Within PBE, a slab model of the (110) surface of CuGaAl (thickness t ≈ 8 Å) is found to have an average DOS within approximately ±0.2 eV of the Fermi level of 0.483 states/eV per atom.

tetragonal CaWO4 was studied in HSE06@PBE, where its computed largest eigenvalue gap in the neighborhood of the Fermi level equals 5.955 eV and its computed energy gap between occupied and unoccupied states equals 5.955 eV.

Within PBE, the (110) surface plane of TiMoRe2 [Fm-3m, No. 225] (11.0-Å-thick slab) is found to have a surface energy of 3.03 J m⁻².

In the lab, SnO2 (P42/mnm) shows an electron affinity of 4.8 eV. Within HSE06@PBE, the (100) surface plane of scrutinyite-type SnO2 (4.8-Å-thick slab) is found to have an E_vac − E_CBM of 6.42 eV.

As measured, CdS (F-43m) has a volume of 24.81 Å³/atom (diffraction). Within Stillinger-Weber (force field), zinc-blende CdS is found to have a cell volume per atom of 24.8 Å³/atom.

Within PET-OMat-S (machine-learned potential), the (110) surface plane of Mn2NiAu [P4/mmm, No. 123] (4.2-Å-thick slab) is found to have a surface energy of 1.35 J m⁻².

The (11-20) surface plane of Ti2Ga [P63/mmc, No. 194] (9.0-Å-thick slab) was studied in LDA (VWN) (remark: doubtful: it includes the strain energy of another functional's geometry), where its surface energy equals 2.12 J m⁻².

The (110) surface plane of antifluorite Li2Se (8.5-Å-thick slab) was studied in MACE-MPA-0 (machine-learned potential), where its surface energy equals 0.42 J m⁻².